Relaxed structures from a DFT study of interstitial Ag in BAs (F-43m)

They can include metastable forms and reference structures, such as a clean host or a free molecule. Learned potentials proposed many of the starting structures, and made any amorphous part.

A periodic cell (AgAs27B27, charge +1), relaxed in r2SCAN with forces of up to 0.14 eV/Å left:
55
Lattice="-7.1767 0 7.1767 0 7.1767 7.1767 -7.1767 7.1767 0" pbc="T T T"
B -2.393 2.367 0.041
B -4.828 4.8 0.039
B -2.402 0.023 2.386
B -0.047 2.375 2.386
B -7.175 4.793 2.386
B -2.417 4.777 2.403
B -4.821 7.143 2.386
As -3.611 3.584 3.59
As -6.003 5.974 3.59
As -8.396 8.371 3.59
B -4.836 0.029 4.821
B -7.167 2.359 4.821
B -2.417 2.391 4.789
B -4.805 4.777 4.789
B -0.053 4.807 4.819
B -2.387 7.14 4.819
B -7.199 7.173 4.784
B -9.537 4.829 4.872
B -4.852 9.51 4.865
As -6.002 3.585 5.981
As -8.374 5.998 5.998
As -3.613 5.974 5.98
As -6.023 8.349 5.996
As -10.786 8.372 5.981
As -8.398 10.76 5.98
B -4.829 2.367 7.155
B -7.205 4.778 7.178
B -2.396 4.799 7.155
B -9.596 7.167 7.178
B -4.803 7.179 7.178
B -7.194 9.569 7.177
B -7.2 14.348 7.2
As -10.79 10.761 8.228
As -6.038 6.013 8.332
As -8.362 8.336 8.332
As -8.394 3.587 8.377
As -10.785 5.975 8.376
As -13.177 8.369 8.382
As -3.613 8.37 8.377
As -6.004 10.759 8.376
As -8.4 13.149 8.382
B -4.899 4.869 9.506
B -9.506 9.471 9.512
B -7.2 7.173 9.576
B -4.805 9.568 9.58
Ag -10.784 10.771 10.718
As -8.397 5.975 10.764
As -10.764 8.227 10.765
As -6.003 8.37 10.764
As -8.255 10.734 10.768
As -13.316 10.786 10.764
As -10.813 13.299 10.767
As -8.392 8.364 13.169
As -13.184 13.156 13.169
As -10.786 10.76 13.298

A periodic cell (AgAs64B64, charge +1), relaxed in r2SCAN:
129
Lattice="-9.5689 0 9.5689 0 9.5689 9.5689 -9.5689 9.5689 0" pbc="T T T"
B -0.004 0.003 0.006
B -2.389 2.389 0.007
B -4.76 4.759 0.045
B -7.2 7.199 0.045
B -2.389 0.002 2.392
B -4.782 2.393 2.396
B -0.003 2.389 2.391
B -7.175 4.785 2.399
B -2.394 4.782 2.396
B -9.567 7.179 2.396
B -4.785 7.175 2.399
B -7.179 9.567 2.396
As -3.59 3.589 3.592
As -5.98 5.98 3.594
As -8.371 8.371 3.593
As -10.765 10.765 3.592
B -4.76 0.041 4.762
B -7.175 2.395 4.789
B -2.394 2.393 4.784
B -9.565 4.785 4.788
B -4.785 4.785 4.788
B -0.042 4.759 4.762
B -11.918 7.199 4.764
B -7.176 7.176 4.788
B -2.396 7.175 4.788
B -9.568 9.568 4.784
B -4.785 9.565 4.788
B -7.2 11.919 4.764
As -5.98 3.59 5.984
As -8.37 5.98 5.984
As -3.59 5.979 5.983
As -10.75 8.383 5.984
As -5.981 8.37 5.984
As -13.147 10.778 5.983
As -8.383 10.751 5.984
As -10.778 13.146 5.983
B -7.204 0.044 7.207
B -9.569 2.393 7.182
B -4.785 2.396 7.179
B -11.916 4.756 7.207
B -7.176 4.785 7.179
B -2.396 4.785 7.178
B -9.566 7.175 7.179
B -4.785 7.176 7.178
B -0.044 7.202 7.205
B -11.951 9.579 7.177
B -7.176 9.565 7.179
B -2.393 9.568 7.182
B -4.759 11.916 7.205
B -9.579 11.952 7.177
B -14.276 7.245 7.264
B -7.244 14.278 7.256
As -8.371 3.589 8.373
As -10.752 5.98 8.387
As -5.981 5.98 8.373
As -13.119 8.41 8.412
As -8.37 8.369 8.373
As -3.59 8.371 8.373
As -15.549 10.778 8.387
As -10.764 10.764 8.376
As -5.98 10.751 8.387
As -8.409 13.121 8.411
As -13.158 13.158 8.374
As -10.778 15.548 8.387
B -7.18 2.393 9.571
B -9.568 4.781 9.57
B -4.786 4.785 9.568
B -11.951 7.176 9.581
B -7.176 7.175 9.569
B -2.393 7.18 9.57
B -14.354 9.579 9.581
B -9.567 9.566 9.569
B -4.781 9.568 9.57
B -11.962 11.962 9.569
B -7.176 11.951 9.581
B -9.579 14.354 9.582
As -10.765 3.589 10.768
As -13.147 5.98 10.78
As -8.385 5.979 10.753
As -15.548 8.383 10.78
As -10.765 8.372 10.767
As -5.98 8.383 10.753
As -17.94 10.764 10.768
As -13.155 10.764 10.767
As -8.373 10.764 10.767
As -3.589 10.764 10.769
As -15.55 13.145 10.755
As -5.981 13.146 10.78
As -10.764 13.155 10.767
As -13.146 15.548 10.753
As -8.382 15.547 10.781
As -10.764 17.939 10.768
B -7.203 4.758 11.92
B -4.759 7.202 11.92
B -9.58 7.175 11.953
B -11.963 9.566 11.965
B -7.175 9.579 11.952
B -14.355 11.949 11.953
B -9.566 11.962 11.966
B -11.95 14.355 11.953
As -15.55 15.547 13.001
As -10.779 5.98 13.148
As -8.412 8.412 13.119
As -15.549 10.751 13.149
As -5.981 10.778 13.149
As -13.117 13.117 13.119
As -10.751 15.548 13.149
As -13.158 8.37 13.161
As -10.765 10.763 13.158
As -17.945 13.151 13.156
As -8.37 13.157 13.162
As -13.152 17.943 13.156
B -7.264 7.256 14.276
B -14.272 14.264 14.286
B -9.579 9.579 14.356
B -11.95 11.95 14.356
Ag -15.547 15.561 15.529
As -10.779 8.383 15.551
As -13.146 10.751 15.55
As -8.385 10.778 15.551
As -15.546 13.007 15.554
As -10.752 13.145 15.55
As -13.003 15.545 15.556
As -18.095 15.551 15.551
As -15.553 18.098 15.554
As -10.766 10.765 17.943
As -13.153 13.151 17.95
As -17.945 17.943 17.949
As -15.547 15.548 18.091

A periodic cell (AgAs27B27, charge +1), relaxed in HSE06 with forces of up to 0.10 eV/Å left:
55
Lattice="-7.1767 0 7.1767 0 7.1767 7.1767 -7.1767 7.1767 0" pbc="T T T"
B -2.393 2.367 0.041
B -4.828 4.8 0.039
B -2.402 0.023 2.386
B -0.047 2.375 2.386
B -7.175 4.793 2.386
B -2.417 4.777 2.403
B -4.821 7.143 2.386
As -3.611 3.584 3.59
As -6.003 5.974 3.59
As -8.396 8.371 3.59
B -4.836 0.029 4.821
B -7.167 2.359 4.821
B -2.417 2.391 4.789
B -4.805 4.777 4.789
B -0.053 4.807 4.819
B -2.387 7.14 4.819
B -7.199 7.173 4.784
B -9.537 4.829 4.872
B -4.852 9.51 4.865
As -6.002 3.585 5.981
As -8.374 5.998 5.998
As -3.613 5.974 5.98
As -6.023 8.349 5.996
As -10.786 8.372 5.981
As -8.398 10.76 5.98
B -4.829 2.367 7.155
B -7.205 4.778 7.178
B -2.396 4.799 7.155
B -9.596 7.167 7.178
B -4.803 7.179 7.178
B -7.194 9.569 7.177
B -7.2 14.348 7.2
As -10.79 10.761 8.228
As -6.038 6.013 8.332
As -8.362 8.336 8.332
As -8.394 3.587 8.377
As -10.785 5.975 8.376
As -13.177 8.369 8.382
As -3.613 8.37 8.377
As -6.004 10.759 8.376
As -8.4 13.149 8.382
B -4.899 4.869 9.506
B -9.506 9.471 9.512
B -7.2 7.173 9.576
B -4.805 9.568 9.58
Ag -10.784 10.771 10.718
As -8.397 5.975 10.764
As -10.764 8.227 10.765
As -6.003 8.37 10.764
As -8.255 10.734 10.768
As -13.316 10.786 10.764
As -10.813 13.299 10.767
As -8.392 8.364 13.169
As -13.184 13.156 13.169
As -10.786 10.76 13.298

A periodic cell (AgAs27B27, net moment 1 μB), relaxed in HSE06:
55
Lattice="-7.1767 0 7.1767 0 7.1767 7.1767 -7.1767 7.1767 0" pbc="T T T"
B -2.395 2.367 0.042
B -4.827 4.8 0.042
B -2.403 0.027 2.388
B -0.052 2.374 2.388
B -7.17 4.793 2.389
B -2.418 4.776 2.407
B -4.819 7.141 2.389
As -3.611 3.584 3.586
As -6.001 5.973 3.589
As -8.397 8.371 3.588
B -4.834 0.032 4.823
B -7.165 2.36 4.824
B -2.419 2.391 4.793
B -4.803 4.777 4.793
B -0.056 4.806 4.823
B -2.389 7.136 4.822
B -7.199 7.173 4.789
B -9.541 4.833 4.872
B -4.853 9.511 4.867
As -6.003 3.584 5.978
As -8.372 6 5.998
As -3.612 5.974 5.977
As -6.025 8.346 5.996
As -10.787 8.371 5.978
As -8.396 10.76 5.978
B -4.827 2.368 7.156
B -7.205 4.777 7.184
B -2.396 4.798 7.157
B -9.596 7.168 7.184
B -4.802 7.178 7.183
B -7.194 9.569 7.184
B -7.199 14.348 7.199
As -10.789 10.76 8.223
As -6.041 6.014 8.33
As -8.359 8.333 8.331
As -8.396 3.586 8.371
As -10.784 5.974 8.371
As -13.179 8.369 8.379
As -3.614 8.371 8.371
As -6.002 10.758 8.372
As -8.398 13.151 8.379
B -4.9 4.875 9.512
B -9.502 9.468 9.516
B -7.2 7.173 9.586
B -4.804 9.568 9.584
Ag -10.784 10.769 10.714
As -8.395 5.975 10.76
As -10.765 8.223 10.763
As -6.004 8.369 10.76
As -8.25 10.737 10.765
As -13.323 10.784 10.762
As -10.812 13.303 10.763
As -8.392 8.364 13.162
As -13.184 13.155 13.161
As -10.787 10.761 13.291

A periodic cell (AgAs27B27, charge +1), relaxed in DD-RSH-CAM with forces of up to 0.13 eV/Å left:
55
Lattice="-7.1767 0 7.1767 0 7.1767 7.1767 -7.1767 7.1767 0" pbc="T T T"
B -2.393 2.367 0.041
B -4.828 4.8 0.039
B -2.402 0.023 2.386
B -0.047 2.375 2.386
B -7.175 4.793 2.386
B -2.417 4.777 2.403
B -4.821 7.143 2.386
As -3.611 3.584 3.59
As -6.003 5.974 3.59
As -8.396 8.371 3.59
B -4.836 0.029 4.821
B -7.167 2.359 4.821
B -2.417 2.391 4.789
B -4.805 4.777 4.789
B -0.053 4.807 4.819
B -2.387 7.14 4.819
B -7.199 7.173 4.784
B -9.537 4.829 4.872
B -4.852 9.51 4.865
As -6.002 3.585 5.981
As -8.374 5.998 5.998
As -3.613 5.974 5.98
As -6.023 8.349 5.996
As -10.786 8.372 5.981
As -8.398 10.76 5.98
B -4.829 2.367 7.155
B -7.205 4.778 7.178
B -2.396 4.799 7.155
B -9.596 7.167 7.178
B -4.803 7.179 7.178
B -7.194 9.569 7.177
B -7.2 14.348 7.2
As -10.79 10.761 8.228
As -6.038 6.013 8.332
As -8.362 8.336 8.332
As -8.394 3.587 8.377
As -10.785 5.975 8.376
As -13.177 8.369 8.382
As -3.613 8.37 8.377
As -6.004 10.759 8.376
As -8.4 13.149 8.382
B -4.899 4.869 9.506
B -9.506 9.471 9.512
B -7.2 7.173 9.576
B -4.805 9.568 9.58
Ag -10.784 10.771 10.718
As -8.397 5.975 10.764
As -10.764 8.227 10.765
As -6.003 8.37 10.764
As -8.255 10.734 10.768
As -13.316 10.786 10.764
As -10.813 13.299 10.767
As -8.392 8.364 13.169
As -13.184 13.156 13.169
As -10.786 10.76 13.298

A periodic cell (AgAs27B27, net moment 1 μB), relaxed in DD-RSH-CAM with forces of up to 0.12 eV/Å left:
55
Lattice="-7.1767 0 7.1767 0 7.1767 7.1767 -7.1767 7.1767 0" pbc="T T T"
B -2.395 2.367 0.042
B -4.827 4.8 0.042
B -2.403 0.027 2.388
B -0.052 2.374 2.388
B -7.17 4.793 2.389
B -2.418 4.776 2.407
B -4.819 7.141 2.389
As -3.611 3.584 3.586
As -6.001 5.973 3.589
As -8.397 8.371 3.588
B -4.834 0.032 4.823
B -7.165 2.36 4.824
B -2.419 2.391 4.793
B -4.803 4.777 4.793
B -0.056 4.806 4.823
B -2.389 7.136 4.822
B -7.199 7.173 4.789
B -9.541 4.833 4.872
B -4.853 9.511 4.867
As -6.003 3.584 5.978
As -8.372 6 5.998
As -3.612 5.974 5.977
As -6.025 8.346 5.996
As -10.787 8.371 5.978
As -8.396 10.76 5.978
B -4.827 2.368 7.156
B -7.205 4.777 7.184
B -2.396 4.798 7.157
B -9.596 7.168 7.184
B -4.802 7.178 7.183
B -7.194 9.569 7.184
B -7.199 14.348 7.199
As -10.789 10.76 8.223
As -6.041 6.014 8.33
As -8.359 8.333 8.331
As -8.396 3.586 8.371
As -10.784 5.974 8.371
As -13.179 8.369 8.379
As -3.614 8.371 8.371
As -6.002 10.758 8.372
As -8.398 13.151 8.379
B -4.9 4.875 9.512
B -9.502 9.468 9.516
B -7.2 7.173 9.586
B -4.804 9.568 9.584
Ag -10.784 10.769 10.714
As -8.395 5.975 10.76
As -10.765 8.223 10.763
As -6.004 8.369 10.76
As -8.25 10.737 10.765
As -13.323 10.784 10.762
As -10.812 13.303 10.763
As -8.392 8.364 13.162
As -13.184 13.155 13.161
As -10.787 10.761 13.291
